ordered In0.25Ga0.75S in R3m / MS0 / hole effective mass (harmonic mean over directions): 0.463 m_e
Gd2Rh3Al in R-3m, at 7.5 GPa / PBEsol / net spin moment: 2.34 μ_B/atom
C10H8BrSb3O2 in P2_1/m / r2SCAN+rVV10 (remark: doubtful: it includes the strain energy of another functional's geometry) / formation enthalpy: 0.19 eV per atom
C20H16Cl4Cu4N4 in P-1 / rVV10 / volume: 11.3 Å³/atom [experiment: volume = 11.92 Å³/atom (293 K, diffraction)]
Hf3PdCoAgAl3 in P-6 / r2SCAN / calculated density: 9.749 g/cm³ / avg. NN distance rNN: 2.618 angstrom / lattice parameter along the a axis: 7.211 angstrom / c lattice constant: 3.365 angstrom / mean Ag-site bond distance (CN = 6): 2.597 angstrom
Sc4AlC2Pb in P-6m2 / PBEsol / bulk modulus B0: 94 GPa
Zr3Ti3Sn2Ga in P-62m / r2SCAN-L / density of states within about 0.2 eV of the Fermi energy: 0.811 states/eV per atom
hexagonal Laves phase Mn2Co3Ge in P6_3/mmc, -1% isotropic strain within the (11-20) plane / PET-OMat-S (machine-learned potential) / volume: 12.4 Å³/atom
Pt5PdGe3 in Amm2 / PET-OMat-S (machine-learned potential) / formation enthalpy: -0.38 eV per atom
TaSe2 in Fmm2, +1% isotropic strain within the (010) plane / HSE06+D3(BJ) / computed band gap: 0.00 eV [experiment: unstrained TaSe2 (P63/mmc): band gap = 0 eV (a metal, no gap)]
Ge2Si in P-62m / PBEsol / formation enthalpy: 0.32 eV per atom
KAlO2 in Pbca, -0.8% biaxial strain in the (001) plane / r2SCAN+rVV10 / electron effective mass: 0.43 m_e
V2Pd3 in I4/mmm / revTPSS / density of states within about 0.2 eV of the Fermi energy: 1.013 states/eV per atom
ordered BeGeP0.5Sb0.5As in P1, P1 ordering, 58% unlike pairs / TASK / computed band gap: 0.32 eV
CoNiAgCu in Pmm2, under uniaxial strain of +1% in the [001] direction, other dimensions fixed / HSE06 / net spin moment: 0.69 μ_B/atom
mixed-valence perovskite CsAuBr3, -0.8% isotropic strain within the (001) plane / revTPSS / volume: 34.6 Å³/atom